Calculated properties

4H-germanium, under biaxial strain of +3.6% in the (11-20) plane by Tersoff (force field) → lowest zone-centre optic mode frequency (negative when imaginary) 73.63 1/cm
Ba2Zn4Bi3P (C222), +1.5% biaxial strain in the (001) plane by SOGGA → volume 25.5 Å³ per atom
magnesium copper phosphide (MgCuP) (#129) by PBEsol → max. Γ phonon freq. (computed cell) 343.0 1/cm
YNiRh intermetallic (#187) by LDA → mean magnitude of the group velocity on the Fermi surface 1.721 10⁵ m/s
WRh2Ni (I4/mmm) by AM05 → electronic density of states near the Fermi level (within about 0.2 eV) 0.921 states/eV per atom, mean magnitude of the group velocity on the Fermi surface 3.205 10⁵ m/s
HfTi2Sn (Pmmm) by PBEsol → compression modulus 117 GPa
MgMoBr6 (R-3) by PBEsol+SOC → magnetization M 0.25 μ_B/atom
ordered Mg₀.₄Cd₀.₆Se₀.₂Te₀.₈ (#160) by PET-MAD-S 1.6 (machine-learned potential) → compression modulus 38 GPa
SrInAlTeSe₃ (#39) by PBEsol → formation enthalpy -1.02 eV atom⁻¹
ordered Cd₀.₄Hg₀.₆S₀.₂Te₀.₈ (#8), ε_[010] = -0.8%, uniaxial by HSE06 → calculated direct band gap 0.347 eV
LaCuZnGa2 (I-4m2) by r2SCAN+D3(BJ)-ATM → formation enthalpy -0.54 eV atom⁻¹
TaIrCoNi (I-4m2) by HSE06 (remark: without LO-TO splitting) → highest phonon wavenumber at q = 0 (without LO–TO splitting) 218 1/cm
Na2SO4 (I-42m) by r2SCAN → ε_s 4.1; vs expt.: Na2SO4 (Fddd): static permittivity 7.9 (298 K)
stannite Cu₂HgSnS₄, ε_[110] = +1%, uniaxial by vdW-DF → volume 24.0 Å³ per atom
MnGa₄ intermetallic (#229), (001)-plane biaxial strain: +2%, cell clamped out of plane by OFR2 → electronic density of states near the Fermi level (within about 0.4 eV) 0.308 states/eV per atom, largest local spin magnetic moment μ_spin 1.577 μ_B; vs expt.: MnGa4 (Im-3m): ordered moment 0.8 μB (for Mn, at 1.5 K, by neutron powder diffraction, on a polycrystal)
ScAlRh₂ intermetallic (#225), cell parameters taken from ScZrRh₂ by r2SCAN → lowest zone-centre optic mode frequency (negative when imaginary) 133.4 1/cm
ordered LaCuGe₀.₅Sn₀.₅ (#187) by r2SCAN → G_H 43.00 GPa, Hill Young's modulus E_H 108.6 GPa, elastic stiffness constant C11 151.1 GPa, elastic stiffness constant C12 52.66 GPa, elastic stiffness constant C13 50.81 GPa, elastic stiffness constant C33 94.21 GPa
yttrium nickel phosphide (YNiP₂) (#119) by HSE06 → compression modulus 128 GPa
ScPtCuIn intermetallic (#216), cell parameters taken from ScPtPdIn by optB88-vdW → electronic density of states near the Fermi level (within about 0.2 eV) 0.560 states/eV per atom, mean magnitude of the group velocity on the Fermi surface 5.458 10⁵ m/s
wurtzite magnesium telluride (#186), shear strain of +4.5% between the [11-20] and [0001] directions by PET-OMat-S (machine-learned potential) → strain energy per atom 2.318 meV atom⁻¹, stress in shear 0.482 GPa
α-bismuth selenide, -4.5% [0001] uniaxial strain, lateral dimensions fixed by GFN1-xTB (tight binding) (remark: without LO-TO splitting) → highest phonon wavenumber at q = 0 (without LO–TO splitting) 211 1/cm; vs expt.: unstrained Bi2Se3 (rhombohedral alpha, R-3m): highest zone-centre phonon 172 cm⁻¹ (single crystal, Raman spectroscopy)
YNi₂GeSb (#107) by PBEsol (remark: without LO-TO splitting) → highest phonon wavenumber at q = 0 (without LO–TO splitting) 275 1/cm
RbSi (P3m1) by HSE06+D3(BJ) → calculated E_gap 0.00 eV
gold gallium selenide (AuGaSe₂) (#166) by optB88-vdW (remark: doubtful: it includes the strain energy of another functional's geometry) → formation enthalpy -0.24 eV atom⁻¹